optB86b-vdW run on PdIn in Pm-3m, +3.6% (110) biaxial strain finished: density of states within about 0.2 eV of the Fermi level = 0.373 states/eV per atom, energy relative to the unstrained cell = 18.34 meV/atom, mean in-plane stress, positive in tension = 4.274 GPa
DFT (LDA) run on CsKCa2Bi2 in P4mm (remark: doubtful) finished: hole mass (harmonic mean over directions) = 2.670 m_e
HSE06+D3 run on C6Al2Cl10N2S4 in P-1, under an applied pressure of 6 GPa finished: calculated band gap = 1.57 eV
HSEsol run on Pt2Ni3 in I4/mmm finished: net moment = 0.71 μB per atom
MS0 run on xenon in Fm-3m, relaxed from R-3m finished: calculated band gap = 7.06 eV [measured: Xe (solid): band gap 9.3 eV (at normal density)]
DFT-PBEsol run on cadmium silicon phosphide in I-42d, -0.75% (001) biaxial strain finished: calculated smallest direct gap = 1.325 eV [measured: unstrained CdSiP2 (chalcopyrite, I-42d): smallest direct gap 2.65 eV (293 K, thermoreflectance)]
DFT-PBEsol run on Ca4HfPtO8 in P2/m, -4.5% (010) biaxial strain finished: reflectance at 589 nm = 17.76 %, refractive index at 589 nm = 2.456, extinction coefficient at 589 nm = 0.014, refractive index at 193 nm = 2.399, extinction coefficient at 193 nm = 1.113
EAM (force field) run on AuCu3 in I4/mmm finished: volume = 13.0 Å³ per atom [measured: AuCu3 (Pm-3m): volume 13.08 Å³/atom (diffraction)]